Computed values

According to DFT (PBEsol), rock-salt SnS in Fm-3m has a K0 of 61 GPa. In the lab, SnS (Pnma) shows a bulk modulus of 36.6 GPa (synchrotron powder XRD under pressure).